| Formula | Space group | System | Theory | Remark | Result | experiment |
|---|---|---|---|---|---|---|
| orthorhombic Pd5Ag2Cu2Sn3 | Imm2 | under uniaxial strain of -1.2% in the [001] direction | DFT (r2SCAN) | - | density of states within about 0.4 eV of the Fermi level 0.366 states/eV per atom; energy relative to the unstrained cell 0.295 meV/atom; uniaxial stress, positive in tension -0.432 GPa | - |
| monoclinic Ti2ZrMoTe8 | P2/m | - | r2SCAN+rVV10 | - | density of states within about 0.4 eV of the Fermi level 0.394 states/eV per atom; spin polarisation near the Fermi level 19.03 %; largest spin moment on one atom 1.940 μB | - |
| orthorhombic Mn3CoPtNi7 | Pmm2 | - | DFT-PBEsol | - | density of states within about 0.4 eV of the Fermi level 1.198 states/eV per atom; spin polarisation near the Fermi level 17.93 %; largest spin moment on one atom 3.097 μB | - |
| tetragonal Ti3Pt12Cu | P4/mmm | - | r2SCAN+rVV10 | - | density of states within about 0.4 eV of the Fermi level 0.553 states/eV per atom | - |
| monoclinic In6PBi2Sb3 | Cm | under uniaxial strain of +3% in the [001] direction | rev-vdW-DF2 | - | density of states within about 0.4 eV of the Fermi level 0.113 states/eV per atom | - |
| AlB2-type chromium diboride | - | under uniaxial strain of -1% in the [0001] direction | LAK | - | density of states within about 0.4 eV of the Fermi level 0.438 states/eV per atom; largest spin moment on one atom 2.202 μB | unstrained CrB2 (hexagonal C32 (AlB2-type), P6/mmm): ordered moment 0.5 μB (single crystal, for Cr, neutron scattering) |
| monoclinic CoIrPt4Al8 | C2/m | -2.4% biaxial (010) strain at constant perpendicular cell length | r2SCAN+rVV10 | - | density of states within about 0.4 eV of the Fermi level 0.160 states/eV per atom | - |
| orthorhombic Zr2MnCu | Immm | +3% biaxial strain parallel to (001) | optB88-vdW | - | density of states within about 0.4 eV of the Fermi level 0.944 states/eV per atom | - |
| Pd3NiSn2Sb6 | R-3 | +0.5% biaxial strain in the (10-10) plane | DFT (r2SCAN) | - | density of states within about 0.4 eV of the Fermi level 0.405 states/eV per atom; energy relative to the unstrained cell 0.340 meV/atom; mean in-plane stress, positive in tension 0.495 GPa | - |
| Fe5Co6In | Immm | +1.6% biaxial strain in the (001) plane, other dimensions held | hybrid DFT (HSE06) | - | density of states within about 0.4 eV of the Fermi level 0.186 states/eV per atom; spin polarisation near the Fermi level 24.22 %; largest spin moment on one atom 3.277 μB | - |
| hexagonal SrLi6Zn4 | P-6m2 | using the SrMg6Zn4 cell parameters | DFT (r2SCAN) | - | density of states within about 0.4 eV of the Fermi level 0.459 states/eV per atom; shear modulus (Hill average) 7.96 GPa; Young's modulus (Hill average) 20.89 GPa; elastic constant C11 29.75 GPa; elastic constant C12 8.33 GPa; elastic constant C13 17.27 GPa | - |
| trigonal Ti4Al2CN | P-31m | 10 GPa | DFT (r2SCAN) | - | density of states within about 0.4 eV of the Fermi level 0.395 states/eV per atom | - |
| rhombohedral W3MnSe8 | R-3m | - | DFT (LDA) | - | density of states within about 0.4 eV of the Fermi level 0.569 states/eV per atom; spin polarisation near the Fermi level 14.28 %; largest spin moment on one atom 2.728 μB | - |
| rhombohedral Ta7Co6 | R-3m | under uniaxial strain of +2% in the [0001] direction | DFT-PBEsol | - | density of states within about 0.4 eV of the Fermi level 1.105 states/eV per atom; energy relative to the unstrained cell 5.793 meV/atom; uniaxial stress, positive in tension 6.612 GPa | - |
| tetragonal NbIrGe | P-42m | - | GAM | - | density of states within about 0.4 eV of the Fermi level 0.368 states/eV per atom | - |
| rhombohedral SnSi6C2Ge5 | R3m | 3 GPa | DFT-PBEsol | - | density of states within about 0.4 eV of the Fermi level 0.095 states/eV per atom | - |
| orthorhombic YLu2Sc3Pd6 | Immm | under uniaxial strain of -1% in the [001] direction | hybrid DFT (HSE06) | - | density of states within about 0.4 eV of the Fermi level 0.499 states/eV per atom; energy relative to the unstrained cell 0.588 meV/atom; uniaxial stress, positive in tension -0.996 GPa | - |
| trigonal Pb3GeSn2 | P3m1 | - | hybrid DFT (HSE06) | - | density of states within about 0.4 eV of the Fermi level 0.171 states/eV per atom | - |
| triclinic CoPd2Sb8 | P-1 | - | LDA (VWN) | - | density of states within about 0.4 eV of the Fermi level 0.437 states/eV per atom | - |
| monoclinic MgAg2SiTeSe3 | Cc | - | LAK | - | density of states within about 0.4 eV of the Fermi level 0.364 states/eV per atom | - |
| orthorhombic Cr3Rh13 | Amm2 | 16 GPa | DFT-PBEsol | doubtful | density of states within about 0.4 eV of the Fermi level 1.111 states/eV per atom; spin polarisation near the Fermi level -0.01 %; largest spin moment on one atom 0.701 μB | - |
| triclinic Cr2VNb2N5 | P-1 | P-1 configuration | DFT (r2SCAN) | - | density of states within about 0.4 eV of the Fermi level 0.308 states/eV per atom; spin polarisation near the Fermi level 24.00 %; largest spin moment on one atom 2.537 μB; energy relative to the C2/m order 12.51 meV/atom | - |
| ZrSn3Se6Te2 | P3m1 | - | rev-vdW-DF2 | - | density of states within about 0.4 eV of the Fermi level 0.312 states/eV per atom | - |
| monoclinic Mo3PtS4Te4 | P2/m | - | rev-vdW-DF2 | - | density of states within about 0.4 eV of the Fermi level 0.447 states/eV per atom | - |
| PuTl3 | Pm-3m | - | LDA (VWN) | - | density of states within about 0.4 eV of the Fermi level 1.806 states/eV per atom; largest spin moment on one atom 5.224 μB | - |
| orthorhombic TaCu6Al5 | Cmmm | - | mBEEF | - | density of states within about 0.4 eV of the Fermi level 0.380 states/eV per atom | - |
| orthorhombic MnFePtCo | Imm2 | under uniaxial strain of -3.6% in the [100] direction | hybrid DFT (HSE06) | doubtful: it relaxed to a cell whose proportions differ from the given one's by over 8% | density of states within about 0.4 eV of the Fermi level 0.347 states/eV per atom; largest spin moment on one atom 4.250 μB; uniaxial stress, positive in tension -5.463 GPa | - |
| hexagonal magnesium nitride chloride (Mg2NCl) | P-6m2 | - | DFT (LDA) | - | density of states within about 0.4 eV of the Fermi level 0.659 states/eV per atom | - |
| monoclinic Y5O7 | C2/m | - | hybrid DFT (HSE06) | - | density of states within about 0.4 eV of the Fermi level 0.096 states/eV per atom | - |
| tetragonal MnIr3 | I4/mmm | two-up, one-down spin sequence | HISS | - | density of states within about 0.4 eV of the Fermi level 0.450 states/eV per atom; spin polarisation near the Fermi level 6.96 %; largest spin moment on one atom 4.164 μB | - |
| orthorhombic NbVO4 | Pmn21 | - | TM | - | density of states within about 0.4 eV of the Fermi level 0.478 states/eV per atom; spin polarisation near the Fermi level 70.65 %; largest spin moment on one atom 1.721 μB | - |
| orthorhombic Ba4TeSI2 | Cmmm | - | DFT (r2SCAN) | - | density of states within about 0.4 eV of the Fermi level 0.413 states/eV per atom; energy relative to the P2/m order 43.45 meV/atom | - |